First-principles data

Li₃H₃P₂ (No. 6) | DD-r2SCANH | calculated band gap 3.51 eV
MgTe (R-3m), +1% biaxial strain in the (0001) plane, other dimensions held | HSE06+D3(BJ) | calculated minimum direct band gap 2.786 eV [experimental value: unstrained MgTe (zincblende, F-43m): band gap = 3.4 eV (direct, low temperature)]
perovskite bismuth indate (No. 33), +1.5% biaxial strain in the (010) plane | PET-OMat-S (machine-learned potential) | mean atomic volume 14.9 Å^3/atom [experimental value: unstrained BiInO3 (Pna21): volume = 13.99 Å³/atom (diffraction)]
RbLiH₂Cl₄ (No. 97) | PBEsol+D3(BJ) | lowest zone-center optical phonon frequency (negative if imaginary) -175.6 cm-1
KBrF2 (C2/m) | HSE06 hybrid DFT | calculated band gap 4.40 eV
Fr2Ag3Cl5 (C2/m), on the lattice of Fr2Na3Cl5 | HSE06 hybrid DFT | calculated band gap 3.57 eV
SrSnV₂O₈ (No. 164) | DFT (PBEsol) | mean atomic volume 15.3 Å^3/atom
sodium zirconium chloride (No. 87) | r2SCAN meta-GGA | mean atomic volume 27.5 Å^3/atom
Sc₂GeSe (No. 166) | DFT-LDA (remark: without LO-TO splitting) | highest-frequency Γ mode without LO–TO splitting 269 cm-1
chalcopyrite AgInSe2 (I-42d) | HSE06 hybrid DFT | lowest zone-center optical phonon frequency (negative if imaginary) 30.84 cm-1
CdPb₂HgSTe₃ (No. 6) | DFT-LDA | highest Γ-point phonon frequency of the simulation cell 268.5 cm-1
K₂NaSb (No. 216) | r2SCAN+D3(BJ) | calculated minimum direct band gap 1.343 eV
Na₅LiCl₃Br₃ (No. 1) | HSE06 hybrid DFT | calculated band gap 5.48 eV
Sr₂SH₂ (No. 139) | DFT (PBEsol) | bulk modulus 47 GPa
Y2LaInO (P4/mmm) | DFT (PBEsol) | electrical resistivity at 300 K 26.6 micro-ohm cm
LaCuGa₂Al (No. 44) | DFT (PBEsol) | polycrystalline P-wave velocity 4.963 km/s | polycrystalline transverse sound velocity 2.867 km/s | θ_D from elastic constants 357.0 K
Sc₄PSb₃ (No. 65) | PET-OMAD-S (machine-learned potential) (remark: without LO-TO splitting) | highest-frequency Γ mode without LO–TO splitting 270 cm-1
Mo₂STe₃ (No. 164), -3% biaxial strain in the (0001) plane | rVV10 (remark: without LO-TO splitting) | highest-frequency Γ mode without LO–TO splitting 389 cm-1
HfPdCuSi₂ (No. 119) | TM | calculated band gap 0.00 eV
TiSi2O6 (P-31m) | DFT-LDA (remark: without LO-TO splitting) | highest-frequency Γ mode without LO–TO splitting 825 cm-1
ZrAgGa₂ (No. 123) | DFT (PBEsol) | bulk modulus 118 GPa
Hg₂SiSeS₃ (No. 1) | DFT (PBEsol) | effective mass of electrons 0.17 mₑ
AgAuCuSbTe₄ (No. 16) | r2SCAN meta-GGA | lowest zone-center optical phonon frequency (negative if imaginary) 28.66 cm-1
magnesium gallium selenide (No. 227) | SCAN (remark: doubtful: it includes the strain energy of another functional's geometry) | enthalpy of formation -0.72 eV atom⁻¹
TaNb2AsSb2 (Imm2) | PET-OMAD-S (machine-learned potential) | bulk modulus 146 GPa
NbCo₄Al (No. 216), -0.75% uniaxial strain along [001] | SG4 | mean atomic volume 11.7 Å^3/atom
Sn5GeSi3C3 (Cm), -1% biaxial strain in the (010) plane | DFT-LDA | mean atomic volume 19.2 Å^3/atom
MgAlGaSnAs₄ (No. 82) | PBE0 | VRH shear modulus G 33.79 GPa | Young's modulus (Voigt–Reuss–Hill average) 86.16 GPa | highest Γ-point phonon frequency of the simulation cell 338.8 cm-1 | mixing energy relative to MgGa₂SnAs₄ and MgAl₂SnAs₄ in the I4̄2m structure 1.097 meV atom⁻¹ | Poisson's ratio from the Hill-averaged bulk and shear moduli 0.275 | polycrystalline P-wave velocity 4.941 km/s
CdGaSbTe (No. 160), +0.75% biaxial strain in the (0001) plane | HSE06 hybrid DFT | mean atomic volume 32.3 Å^3/atom
AlB2-type chromium diboride | DFT-LDA | mean atomic volume 7.2 Å^3/atom [experimental value: volume = 7.82 Å³/atom (diffraction)]
GaAl₂As₃ (No. 119), +2% uniaxial strain along [001] | HSE06 hybrid DFT | calculated band gap 2.03 eV
Ga5P3As2 (Imm2) | M06-HF | calculated minimum direct band gap 6.173 eV [experimental value: GaP0.6As0.4 (alloy, F-43m): smallest direct gap = 2.16 eV (polycrystal, 1e+17 carriers per cm³, 300 K, electroreflectance)]